Simulation summary

Within r²SCAN, lanthanum bismuth oxide (LaBi3O8) (Cm, monoclinic) is found to have a formation energy per atom of -1.61 eV atom⁻¹.

Within revPBE, tantalum niobium phosphide (TaNbP2) (Imm2, orthorhombic) (remark: doubtful: it includes the strain energy of another functional's geometry) is found to have a ΔE vs. C2 order of -0.586 meV per atom.

Within PW91, RhIrO4 (Cmmm) (-2% biaxial strain in the (100) plane) is found to have a theoretical bandgap of 0.00 eV.

Within HSE06@PBE, Cd3F2Br4 (I4/mmm, tetragonal) (+2.4% biaxial strain in the (001) plane, other dimensions held) is found to have a theoretical E_g^dir of 2.812 eV.

strontium niobium ruthenium oxide (Sr2NbRuO6) (C2/m, monoclinic) was studied in GGA-PBE (remark: doubtful: it includes the strain energy of another functional's geometry), where its formation energy per atom equals -2.44 eV atom⁻¹.

Within GGA-PBEsol, In2GaPAs2 (Cm, monoclinic) (+1% biaxial strain in the (001) plane) is found to have an E(ε) − E(0) of 1.650 meV per atom and an average in-plane stress (σ_xx + σ_yy)/2 (tensile > 0) of 1.026 GPa.

ZrMoSi2 (Pmmm) was studied in GGA-PBE, where its atomic volume equals 16.1 Å^3/atom.

δ-H3AlO3 (+1% biaxial strain in the (001) plane) was studied in GGA-PBE, where its longest H bond length in the first coordination shell equals 1.000 Å and its ε_⊥ (normal to the (001) plane) equals -0.189 %.

When unstrained LiCaAlF6 (P-31c) is measured, the optical gap is 11.07 eV (VUV absorption edge at 112 nm). lithium calcium aluminum fluoride (LiCaAlF6) (P-31c, trigonal) (-1.5% biaxial strain in the (0001) plane) was studied in HSE06@PBE, where its theoretical E_g^dir equals 10.29 eV.

WSiC2 (P3m1) was studied in MACE-MPA-0 (machine-learned potential) (remark: without LO-TO splitting), where its highest-frequency Γ mode without LO–TO splitting equals 741 1/cm.

lithium zinc hydride (LiZnH2) (P4/mmm, tetragonal) was studied in PET-OMAD-S (machine-learned potential) (remark: without LO-TO splitting), where its highest-frequency Γ mode without LO–TO splitting equals 1277 1/cm.

cesium sodium silver fluoride (Cs2NaAgF6) (Fm-3m, cubic) was studied in PET-MAD-S 1.6 (machine-learned potential), where its atomic volume equals 17.4 Å^3/atom.